compound; symmetry; method; cell volume per atom [Å³ per atom]; experiment
FePd12Bi3; No. 123; r2SCAN; 16.5; -
PbCdZnF6; No. 163; r2SCAN; 15.6; -
ordered Y3AsTe1.5S0.5; No. 12; r2SCAN+rVV10; 26.0; -
ordered LiMg0.5Cd0.5As; No. 115; r2SCAN; 20.0; -
(NH4)2V(NH3)Cl5; No. 62; r2SCAN+U+rVV10; 11.8; -
Nb2Co2AlSb; No. 122; r2SCAN; 16.5; -
Ba5AuAs; No. 11; r2SCAN+rVV10; 49.1; -
Rb2Ag2ThTe4; No. 12; r2SCAN+rVV10; 33.8; -
Y8CO4N3; No. 166; r2SCAN; 14.4; -
RuPdSb6; No. 12; r2SCAN+rVV10; 25.4; -
CsYBeTe3; No. 63; r2SCAN+rVV10; 34.6; -
Sc4BiAs2; No. 63; r2SCAN; 23.1; -
TaVIrPt; No. 47; r2SCAN; 15.0; -
C16H12O10; No. 2; r2SCAN+rVV10; 9.3; -
Fr2SnAs2S6; No. 164; r2SCAN+rVV10; 29.0; -
Li2NiCo(PO4)2; No. 11; r2SCAN+U; 10.0; -
Cu14ZnAl; No. 38; r2SCAN; 11.7; -
orthorhombic rhodium silicide; -; r2SCAN; 13.7; RhSi (P21/c): volume = 13.04 Å³/atom (diffraction)
Pu2RuPt3Si4; No. 115; r2SCAN; 17.2; -
Gd2HgO4; No. 12; r2SCAN; 15.5; -
HfMn4Zn; F-43m; r2SCAN; 14.7; -
YCo2P2; No. 129; r2SCAN; 13.7; -
Zr6P5; C2/m; r2SCAN; 19.7; -
Ba2CdPuO6; P21/c; r2SCAN; 15.8; -